Calculated properties

crystal, space group, system, expt., functional, remark, result
wurtzite GaN, P6_3mc, -, band gap = 3.4 eV (2H), DD-r²SCANH, -, calculated band gap 3.5 eV
monoclinic YScLu4Ta2O14, C2/m, -, -, r2SCAN, doubtful: the cell and its end members may not have kept one structure, energy of mixing from YLu2TaO7 and ScLu2TaO7 in the Cmcm structure -3.545 meV/atom
V5Ge, Cmmm, -, -, TPSS, doubtful: it includes the strain energy of another functional's geometry, energy of formation -0.2 eV per atom
rhombohedral Nb2Ni3Co, R-3m, at 2.5 GPa, -, HSE06, -, lowest optical phonon at the zone centre (negative if imaginary) 15.55 cm⁻¹
Ra2HgSeO6, Fm-3m, -, -, MGGAC, -, density of states within about 0.2 eV of the Fermi level 0.417 states/eV per atom
Ni2PtB3, C2/m, -, -, r2SCAN, -, volume 10 Å³ per atom
tetragonal Mg4Au3Ga, P4/mmm, -, -, SevenNet-l3i5 (machine-learned potential), -, shear modulus (Hill average) 9.03 GPa; Young's modulus (Hill average) 25.97 GPa; elastic constant C11 72.24 GPa; elastic constant C12 67.90 GPa; elastic constant C13 67.72 GPa; elastic constant C33 75.13 GPa
rhombohedral ordered MgSe0.5Te0.5, R-3m, at 2 GPa, -, B3PW91, -, calculated band gap 1.6 eV
tetragonal Sr4SbPBr2, I-4m2, -, -, optB88-vdW, -, longitudinal speed of sound in a polycrystal 3.765 km/s; transverse speed of sound in a polycrystal 2.215 km/s; elastic Debye temperature 225.1 K
trigonal Al2BP2As, P3m1, +1% biaxial strain in the (0001) plane, -, r2SCAN, -, "energy relative to the unstrained cell 2.308 meV/atom; mean in-plane stress, positive in tension 2.021 GPa"
tetragonal Sc2S, P4/nmm, -, -, PBEsol, -, lattice constant a 3.597 Å; lattice constant c 9.278 Å; density 3.374 g/cm³; mean distance to the nearest neighbour 2.505 Å
hexagonal diamond Si, P63/mmc, +1.5% biaxial strain in the (0001) plane, "unstrained Si (4-layer polytype, P63/mmc): band gap = 1.2 eV (optical transmission)", HSE06, -, calculated band gap 1.0 eV